Calculated properties

| crystal | space group | system | experiment | theory | calculated E$_{g}$ [eV] |
|---|---|---|---|---|---|
| trigonal Hf$_{2}$TiGeC$_{4}$ | P3m1, #156 | on the lattice of Hf2TiSiC4 | - | B3LYP | 2.18 |
| orthorhombic Sr$_{2}$Ni$_{2}$Si$_{5}$Ge | Amm2, #38 | at 6 GPa | - | r2SCAN+rVV10 | 0.00 |
| tetragonal ZrPb$_{2}$CGe$_{2}$ | I$\bar{4}$m2, #119 | - | - | PBEsol | 0.00 |
| hexagonal SrPdSb | P$\bar{6}$m2, #187 | +1% uniaxial strain along [1-100] | - | LAK | 0.00 |
| trigonal In$_{7}$Pb$_{2}$ | P$\bar{3}$1m, #162 | - | - | LDA | 0.00 |
| Li3MoO3F3 | R3 | +1% biaxial strain in the (0001) plane | - | HSE06 | 5.61 |
| InGaN2 | R-3m | +1.6% biaxial strain in the (10-10) plane, other dimensions held | In0.5Ga0.5N (alloy, wurtzite, P63mc): band gap 1.75 eV (film, 295 K, optical absorption) | HSE06 | 1.48 |
| trigonal ordered SnSe$_{1.25}$Te$_{0.75}$ | P3m1, #156 | - | - | HSE06 | 0.00 |
| monoclinic BaSrMg$_{4}$As$_{4}$ | C2/m, #12 | - | - | r2SCAN | 1.56 |
| monoclinic Mg$_{2}$CdHgSe$_{4}$ | Pm, #6 | +1.5% biaxial strain in the (100) plane | - | DD-RSH-CAM | 2.29 |
| cubic Sc$_{3}$GeO | Pm$\bar{3}$m, #221 | on the lattice of Sc3SnO | - | PBEsol | 0.00 |
| orthorhombic Ba$_{2}$PtO$_{4}$ | Pbam, #55 | - | - | HSE06 | 2.32 |